Computed values

CaMgF4 (Pmn21); PBE+D3; atomic volume 11.5 Å³ per atom
AuAlCr4S8 (F-43m), spins alternating (001) planes; DFT-PBE; mass density 4.481 g/cc; average nearest-neighbor distance 2.342 Å
intermetallic LiPdGa6 (#123); MACE-MPA-0 (machine-learned potential) (remark: doubtful: it relaxed to a cell whose proportions differ from the given one's by over 8%); B0 53 GPa
BiNbTe2 (P-3m1); DFT-PBE; atomic volume 28.1 Å³ per atom
intermetallic Mn5Co3Pt2 (#123); MACE-MPA-0 (machine-learned potential); B0 184 GPa
magnesium tin nitride (#156); DFT (LDA); formation energy -0.52 eV atom⁻¹
half-Heusler LuNiBi (F-43m); DFT-PBEsol; formation energy -0.67 eV atom⁻¹
zirconium nickel silicide ZrNi3Si8 (#21); DFT-PBEsol; formation energy -0.17 eV atom⁻¹
silicon; RPBE; atomic volume 20.9 Å³ per atom; vs lab value: volume = 20.02 Å³/atom (300 K, diffraction)
AlIn3P4 (P-43m), +2% uniaxial strain along [110]; DFT-r2SCAN; static dielectric constant κ 11.9
InSbSeTe2 (R3m), -1.5% biaxial strain in the (0001) plane; PBE+D3(BJ); a 4.124 Å; c-axis length 29.24 Å; mass density 6.603 g/cc; average nearest-neighbor distance 2.917 Å; shortest In–X distance (X in the first shell) 2.867 Å; maximum distance from In to its first-shell neighbors 2.927 Å
Al3In3P3Sb2As (#39); PET-MAD-S 1.6 (machine-learned potential); longitudinal wave velocity of the polycrystalline aggregate 4.763 km/s; transverse acoustic velocity vT in polycrystalline form 2.661 km/s; θD from the mean sound velocity 298.1 K